Simulation summary

Formula  Symmetry  Method  Atomic volume [Å3/atom]  measured
CdCl2  P-3m1  HSE06+D3  24  CdCl2 (R-3m): volume = 24.94 Å³/atom (diffraction)
Ti4GaGe3Sb3Te  Pm  r2SCAN meta-GGA  19  -
Li₃MgTaO₅  P-1  r2SCAN meta-GGA  9  -
Mg22SnTe24  Amm2  r2SCAN+rVV10  34  -
KNbO₃  P2/c  r2SCAN meta-GGA  16  KNbO3 (P4mm): volume = 12.98 Å³/atom (diffraction)
ZrCoNi4  F-43m  r2SCAN meta-GGA  12  -
delta-VO(PO₄)  -  r2SCAN meta-GGA  13  VO(PO4) (Pnma): volume = 11.87 Å³/atom (diffraction)
BaMgGa₂  I4₁/amd  r2SCAN+rVV10  31  -
Ac₃BiS₃  Cc  r2SCAN+rVV10  29  -
Ba₂(SO₄)₂·H₂O  P1  r2SCAN meta-GGA  15  -
NaNbO3  Pnma  r2SCAN meta-GGA  12  NaNbO3 (Pbcm): volume = 11.88 Å³/atom (diffraction)
Hf₉TiSnO₂₁  P-1  r2SCAN meta-GGA  12  -
Ti₃Hg₂B₄  P-3m1  r2SCAN+rVV10  12  -
MoSeCl  F-43m  r2SCAN+rVV10  21  -
KAlSi  P4/nmm  r2SCAN+rVV10  24  -
ScHf₅N₅  C2/m  r2SCAN meta-GGA  13  -